1. IrPt3 (space group P4/mmm), (110) facet, thickness t = 4.0 Å: optB88-vdW density of states within about 0.2 eV of the Fermi level 1.390 states/eV per atom
2. ZrNi4As2 (space group P4_2/mnm), Al_Ni, 12.5% Al doping: DFT (PBEsol) lattice constant a 7.069 Å, lattice constant c 3.729 Å, mean distance from the doped site to its 9 nearest neighbours 2.498 Å, change in volume per atom 2.703 %
3. MnBi (space group P6_3/mmc), (10-10) facet, thickness t = 3.7 Å: SevenNet-0 (machine-learned potential) surface energy 0.50 J/m2
4. Heusler Co2FeGe: DFT (LDA) (remark: doubtful) density of states within about 0.2 eV of the Fermi level 1.158 states/eV per atom, spin polarisation near the Fermi level -62.52 %
5. B1 NaBr, (110) facet, thickness t = 10.6 Å: hybrid DFT (HSE06) theoretical smallest direct gap 4.723 eV [experimental value: bulk NaBr (Fm-3m): band gap 7.1 eV]
6. rock-salt ZnO (space group Fm-3m), (110) facet, thickness t = 9.0 Å: hybrid DFT (HSE06) theoretical smallest direct gap 1.550 eV [experimental value: bulk ZnO (adamantine, P63mc): band gap 3.3 eV (300 K)]
7. θ-TaN (space group P-6m2), (11-20) facet, thickness t = 7.4 Å: DFT (PBE) surface energy 3.08 J/m2
8. WSSe (space group P-6m2), Bi_W (next to 6 S), sublattice concentration 1/8: PBE+D3(BJ) lattice constant a 3.324 Å, lattice constant c 12.25 Å, mean distance from the doped site to its 6 nearest neighbours 2.642 Å, change in volume per atom 5.297 %